DFT results

WMo$_2$Se$_4$Te$_2$ in Cm, No. 8, sheet, thickness of 2 layers by r2SCAN+D3(BJ) => calculated min. direct gap 0.991 eV
BeCdSSe (11$\bar{2}$0) in P3m1, No. 156, 5.7 Å thick by HISS => calculated min. direct gap 3.521 eV
Pb2SnSTe2 in P-3m1 by DFT-HSE06 => calculated min. direct gap 0.689 eV
KNCO in R3m, (11-20) surface, 10.4 Å film by HISS => calculated min. direct gap 6.192 eV
ScAg$_2$InO$_4$ (10$\bar{1}$0) in P$\bar{3}$m1, No. 164, 14.0 Å thick by HSE12s => calculated min. direct gap 2.759 eV
SrCa$_2$Te$_3$ (001) in Immm, No. 71, 20.4 Å thick by HSE12+SOC => calculated min. direct gap 2.215 eV
LiInSi$_2$O$_6$ pyroxene by DFT (LDA) => calculated min. direct gap 3.900 eV
Rb$_2$HOCl (010) in P2$_1$/m, No. 11, 6.6 Å thick by DFT-r2SCAN => calculated min. direct gap 3.597 eV
K2PbSnAs2 in P3m1, (11-20) surface, 6.3 Å film by BLYP => calculated min. direct gap 0.595 eV
Ti$_6$In$_2$O in Fm$\bar{3}$m, No. 225 by HISS => calculated min. direct gap 0.427 eV, directional harmonic mean hole mass ⟨1/m$_h$*⟩⁻¹ 1.106 mₑ
Cu2CdSiSe3Te in Cm, (010) surface, 12.3 Å film by HSEsol => calculated min. direct gap 1.966 eV
Ga3NPSb in P3m1, (11-20) surface, 5.6 Å film by DFT-HSE06 => calculated min. direct gap 1.079 eV
Na$_3$BrI$_2$ in Immm, No. 71 by rVV10 => calculated min. direct gap 3.248 eV
delafossite CuAlO2 in R-3m, (11-20) surface, 5.7 Å film by DFT-HSE06 => calculated min. direct gap 3.006 eV
Cu$_2$TiTe$_3$ in P2$_1$/m, No. 11, sheet, 1L by HSE06+D3(BJ) (remark: doubtful) => calculated min. direct gap 0.462 eV
MgBi2O4 in C2/m, (010) surface, 6.7 Å film by DFT-PBEsol => calculated min. direct gap 2.252 eV
ordered GaP$_{0.75}$Sb$_{0.25}$ in I$\bar{4}$2m, No. 121 by DFT-HSE06 => calculated min. direct gap 1.625 eV
ordered CsCl$_{0.75}$Br$_{0.25}$ (100) in I4/mmm, No. 139, 10.5 Å thick by DFT-HSE06 => calculated min. direct gap 5.425 eV
scheelite-type CaMoO$_4$ in I4$_1$/a, No. 88 by HISS => calculated min. direct gap 5.795 eV [lab value: band gap = 4.76 eV (single crystal, optical absorption edge)]
Ge2Si5C in Cm, (010) surface, 9.2 Å film by SOGGA (remark: doubtful: the gap is so narrow that the bands may be crossed or inverted) => calculated min. direct gap 0.135 eV
GaAlBAs$_3$ in Imm2, No. 44 by HSE03 => calculated min. direct gap 1.268 eV
ZrRhAs in F$\bar{4}$3m, No. 216 by DFT-HSE06 => calculated min. direct gap 2.013 eV
orthorhombic CaPbO$_3$ (001), 8.5 Å thick by DFT-HSE06 => calculated min. direct gap 1.715 eV
ordered HfS$_{1.5}$Te$_{0.5}$ in C2/m, No. 12 by HISS+SOC => calculated min. direct gap 0.829 eV